Calculated properties

Q: What does DFT-r2SCAN give for a (10-10) film of Nb2CoAl3 (about 13 Å thick (on the ordered crystal's own axes), with Si for the outermost Al)?
A: The workfunction is 3.9 eV.

Q: What does DFT-HSE06 give for monoclinic Ga3P2As (001) (space group C2/m, No. 12) (10.0 Å film) (remark: doubtful)?
A: The workfunction is 4.5 eV.

Q: What does DFT-PBEsol give for monoclinic MnAlB (010) (space group C2/m, No. 12) (5.8 Å film)?
A: The workfunction is 4.5 eV.

Q: What does r2SCAN+D3(BJ) give for a free-standing 2D crystal of hexagonal VSe2 (space group P6_3/mmc, No. 194) (4 layers) (remark: doubtful)?
A: The workfunction is 5.4 eV.
When VSe2 (P-3m1) is measured, the work function is 5 eV (film, 1 layer, 300 K, synchrotron photoemission).